First-principles data

Task: estimate the DFT-PBEsol result for Ir(111) with Zn in a quarter of its top layer (remark: the added element's arrangement is assumed).
Answer: work function Φ 5.3 eV

Task: estimate the r2SCAN+rVV10//rev-vdW-DF2 result for Pt2Si (110) (I4/mmm) (outer planes as cut: Pt2/Si/Pt2/Si at depths of 0.0/1.4/2.8/4.2 Å, axes: 4.0 × 4.0 × 6.0 Å) (remark: not checked against measurements).
Answer: work function Φ 5.4 eV
In experiments on Pt2Si (I4/mmm), the work function is 5.6 eV.

Q: What does rev-vdW-DF2 give for TiSi2 (111) (Fddd) (outer planes as cut: Si/Ti/Ti/Si at depths of 0.0/0.3/1.3/1.6 Å, axes: 4.8 × 8.3 × 8.5 Å) (remark: not checked against measurements)?
A: The work function Φ is 4.3 eV.
In experiments on TiSi2 (Fddd), the work function is 3.95 eV.

Task: estimate the r2SCAN+rVV10 result for Co(0001) with Sn in a quarter of its top layer (remark: the added element's arrangement is assumed).
Answer: work function Φ 4.5 eV

Task: estimate the optB88-vdW//rev-vdW-DF2 result for RuAl (211) (Pm-3m) (remark: not checked against measurements).
Answer: work function Φ 4.8 eV

Task: estimate the DFT-PBEsol result for the (465) surface of Rh (Fm-3m) (unreconstructed, vicinal to (111)) (remark: not checked against measurements).
Answer: work function Φ 5.1 eV
Measurements on Rh (Fm-3m) find a work function of 4.65 eV.

Task: estimate the r2SCAN+rVV10//rev-vdW-DF2 result for CoSi2 (221) (Fm-3m) (outer planes as cut: Si2/Co/Si2/Co at depths of 0.0/0.4/0.9/1.3 Å) (remark: not checked against measurements).
Answer: work function Φ 5.2 eV
As measured, CoSi2 (Fm-3m) has a work function of 4.4 eV (approximate mid-value of reported values).

Task: estimate the r2SCAN+rVV10 result for bare RuO2(110) (remark: the slab's magnetism may be an artefact).
Answer: work function Φ 5.7 eV

Task: estimate the DFT-PBEsol result for Fe (100) (Im-3m) (15.3 Å slab, relaxed in the 1×1 cell, cut between atomic planes 1.39 Å apart).
Answer: work function Φ 4.0 eV
In the lab, it shows a work function of 4.67 eV (bcc, single crystal, (100) face).

Task: estimate the RPBE//rev-vdW-DF2 result for ScSi (131) (Cmcm) (outer planes as cut: Sc/Sc/Si2/Sc at depths of 0.0/1.4/1.7/2.1 Å, axes: 4.0 × 9.9 × 3.7 Å) (remark: not checked against measurements).
Answer: work function Φ 2.8 eV

Q: What does r2SCAN+rVV10 on rescaled PBEsol geometries give for the (112) surface of Cu (Fm-3m) (unreconstructed, vicinal to (111)) (remark: not checked against measurements)?
A: The work function Φ is 4.6 eV.
In the lab, it shows a work function of 4.53 eV (single crystal, (112) face, photoelectric yield).

Q: What does RPBE//rev-vdW-DF2 give for PtSi (101) (Pnma) (outer planes as cut: Si/Si/Pt/Pt at depths of 0.0/0.7/0.8/0.9 Å, axes: 5.7 × 3.6 × 6.0 Å) (remark: not checked against measurements)?
A: The work function Φ is 4.9 eV.
In experiments on PtSi (Pnma), the work function is 4.97 eV.

Task: estimate the RPBE//rev-vdW-DF2 result for HfSi (110) (Pnma) (outer planes as cut: Hf/Si/Si/Hf at depths of 0.0/0.4/0.7/1.2 Å, axes: 6.9 × 3.8 × 5.2 Å) (remark: not checked against measurements).
Answer: work function Φ 3.6 eV

Task: estimate the r2SCAN+rVV10//rev-vdW-DF2 result for IrSi (101) (Pnma) (outer planes as cut: Ir2/Si/Si/Si at depths of 0.0/0.2/0.7/1.7 Å, axes: 5.6 × 3.3 × 6.3 Å) (remark: not checked against measurements).
Answer: work function Φ 4.8 eV
In the lab, IrSi (Pnma) shows a work function of 5.08 eV (photoemission in UHV).

Task: estimate the r2SCAN+rVV10//rev-vdW-DF2 result for the (201) surface of TiSi (Pnma) (outer planes as cut: Si/Si/TiSi/Ti at depths of 0.0/0.3/0.9/1.5 Å, axes: 6.5 × 3.6 × 5.0 Å) (remark: not checked against measurements).
Answer: work function Φ 4.7 eV

Task: estimate the r2SCAN+rVV10//rev-vdW-DF2 result for WSi2 (112) (I4/mmm) (outer planes as cut: Si/Si/W/Si at depths of 0.0/0.7/1.3/2.0 Å, axes: 3.2 × 3.2 × 7.9 Å) (remark: not checked against measurements).
Answer: work function Φ 4.7 eV
In the lab, WSi2 (I4/mmm) shows a work function of 4.7 eV (approximate mid-value of reported values).

Task: estimate the r2SCAN+rVV10 on rescaled PBEsol geometries result for the (211) surface of Mo (Im-3m) (unreconstructed) (remark: not checked against measurements).
Answer: work function Φ 4.2 eV
When it is measured, the work function is 4.6 eV (bcc, single crystal, (211) face, clean surface, relative to the tip's average work function, probe-hole field emission microscopy).

Q: What does r2SCAN+rVV10 on rescaled PBEsol geometries give for Al3Sc (243) (L12 structure, unreconstructed, vicinal to (111), second lowest-energy edge termination in PBEsol at midway chemical potentials, whose least coordinated atom is Al with 6 neighbours, with 0.33 fewer Sc atoms per period than the crystal and its terraces would have) (remark: not checked against measurements)?
A: The work function Φ is 4.5 eV.

Task: estimate the rev-vdW-DF2 result for WAl5 (10-12) (P6322) (outer planes as cut: AlW/Al2/AlW/Al2 at depths of 0.0/0.5/1.0/1.5 Å) (remark: not checked against measurements).
Answer: work function Φ 4.4 eV

Task: estimate the rev-vdW-DF2 result for NbAl3 (103) (I4/mmm) (outer planes as cut: Nb/Al/Al/Al at depths of 0.0/0.6/1.2/1.7 Å, axes: 3.8 × 3.8 × 8.6 Å) (remark: not checked against measurements).
Answer: work function Φ 3.8 eV

Q: What does r2SCAN+rVV10//rev-vdW-DF2 give for NbSi2 (10-10) (P6422) (outer planes as cut: Nb/Si2/Si/Nb2 at depths of 0.0/0.7/1.3/2.1 Å) (remark: not checked against measurements)?
A: The work function Φ is 3.7 eV.
When NbSi2 (P6222) is measured, the work function is 4.18 eV (298 K).

Q: What does DFT-PBEsol give for TiN (221) (Fm-3m) (unreconstructed, vicinal to N-ended (111), second lowest-energy edge termination in PBEsol at midway chemical potentials, whose least coordinated atom is N with 2 neighbours, with 0.33 more N atoms per period than the crystal and its terraces would have) (remark: not checked against measurements)?
A: The work function Φ is 7.3 eV.
Experimentally, TiN (Fm-3m) has a work function of 4.7 eV.

Task: estimate the r2SCAN+rVV10//rev-vdW-DF2 result for ZrSi2 (110) (Cmcm) (outer planes as cut: Zr/Zr/Si/Si at depths of 0.0/0.8/1.3/2.0 Å, axes: 3.7 × 14.8 × 3.7 Å) (remark: not checked against measurements).
Answer: work function Φ 3.5 eV
When ZrSi2 (Cmcm) is measured, the work function is 3.8 eV (298 K).

Task: estimate the DFT-PBEsol result for NiSi2 (331) (fluorite structure, unreconstructed, terrace ending in a whole Si-Ni-Si layer, vicinal to (111), third lowest-energy edge termination in PBEsol at midway chemical potentials, whose least coordinated atom is Si with 4 neighbours, with 1 more Si atom per period than the crystal and its terraces would have) (remark: not checked against measurements).
Answer: work function Φ 4.9 eV